First-principles data

We ran rev-vdW-DF2 on 2H-NbS2 (remark: without LO-TO splitting) and found that its highest phonon wavenumber at q = 0 (without LO–TO splitting) is 388 1/cm. Experiment gives NbS2 (3-layer polytype, R3m) a highest zone-centre phonon of 450 cm⁻¹ (Raman spectroscopy).
We ran DFT-PBEsol on CuInSn2P4 in I-4 (-1.2% uniaxial strain parallel to [001]) and found that its theoretical minimum direct band gap is 0.157 eV.
We ran SevenNet-0+D3(BJ) (machine-learned potential) on HfZrO4 in Cmmm (at 4 GPa) and found that its cell volume per atom is 13 Å³ per atom.
We ran DFT (LDA) on GeBi2Ga2S7 in P-3m1 and found that its theoretical band gap is 0.0 eV.